Compound & Symmetry & Case & Method & Remark & Result \\
\hline
CeTa2Ru3 & P4/mmm & - & DFT-r2SCAN & - & ρ 12.87 g/cm³; formation energy ΔE$_{cp}$ relative to the most competing phases 4 meV/atom; atomization energy per atom 6.91 eV per atom; electronic density of states at the Fermi level N(E$_F$) 0.42 per eV per atom \\
LaCoSbO & P4/nmm & - & DFT-r2SCAN & - & B$_0$ 78 GPa \\
Hg$_5$Lu & #65 & - & DFT-r2SCAN & - & formation energy -0.19 eV per atom \\
BRh$_3$U & #221 & - & DFT-r2SCAN & - & formation energy -0.69 eV per atom \\
BaF$_6$Mg$_2$ & #123 & - & DFT-HSE06 & - & calculated direct band gap 9.53 eV \\
elpasolite AgBiCl$_6$Cs$_2$ & - & (110) slab & r²SCAN+rVV10 & - & E$_{ads}$ of CO (this calculation's functional) -0.508 eV; CO bond length after adsorption 1.130 Å \\
Au$_2$BiPd$_3$ & #164 & (11$\bar{2}$0) slab & DFT-r2SCAN & - & *OH adsorption energy ΔE from r2SCAN 0.79 eV \\
Cu$_7$F$_{48}$Sb$_8$Tl & #225 & - & DFT-HSE06 & - & calculated E$_{gap}$ 1.11 eV \\
AgGaS$_5$Zn$_3$ & #1 & silver-on-zinc antisite & the study of a defect (r²SCAN, against HSE06's band edges, with one trapped carrier's self-interaction removed) & - & E$_{form}$ (mid-gap Fermi level, growth conditions favoring the defect) 0.00 eV \\
Zn7Ga16SnGe8N32 & I-42m & - & r²SCANh & - & calculated fundamental gap including spin–orbit effects 0.86 eV; ρ 6.15 g/cm³; formation energy ΔE$_{cp}$ relative to the most competing phases 63 meV/atom \\
AlNOZn & #33 & - & a hybrid's calculation of manganese's light (HSE06 ΔSCF on r²SCAN+U's structure, scaled to measurement) & - & E$_{em}$(Mn²⁺) 1.993 eV \\
ordered Cd$_{0.8}$Zn$_{0.2}$Se & #119 & - & DFT-HSE06 & - & calculated E$_{gap}$ 1.62 eV \\
GeTi$_2$Zr & #86 & - & DFT-r2SCAN & - & magnetization M 0.00 Bohr magnetons per atom \\
CeCo₃Cu₂(112̄1) & P6/mmm & - & RPBE & - & specific surface energy 1.34 J/m2 \\
BeHg$_3$S$_4$ & #121 & - & DFT-r2SCAN & - & magnetization M 0.00 Bohr magnetons per atom \\
Co16Ru47Cd & Cm & - & DFT-r2SCAN & - & volume per atom 12.9 A^3/atom \\
LaO$_4$Sr & #8 & (11$\bar{2}$) slab & r²SCAN+rVV10 & may be polar & specific surface energy 0.78 J/m2 \\
β-Ni$_2$P$_2$Th & - & (100) slab, slab: large & RPBE & - & RPBE adsorption energy of H -0.655 eV \\
BaMg$_6$Zn$_4$ & #187 & - & DFT-r2SCAN & - & volume per atom 21.7 A^3/atom \\
B$_2$Bi$_4$O$_9$ & #14 & - & derived from HSE06, and from the study of self-trapping (r²SCAN, with the carrier's self-interaction removed), with any spin-orbit correction & - & calculated band gap (including any spin-orbit correction) minus the self-trapped hole level depth 1.98 eV \\
Hf3MnCo8 & R3m & - & DFT-r2SCAN & - & volume per atom 13.2 A^3/atom \\
Ge$_2$Pt & #64 & - & DFT-r2SCAN & - & formation energy -0.24 eV per atom \\
ScSi3 & Cmcm & - & DFT-PBEsol & - & ρ 3.33 g/cm³; formation energy ΔE$_{cp}$ relative to the most competing phases 20 meV/atom; electronic density of states at the Fermi level N(E$_F$) 0.32 per eV per atom \\
AgCoSc$_2$Sn$_2$ & #156 & (0001) slab & r²SCAN+rVV10 & - & specific surface energy 1.48 J/m2 \\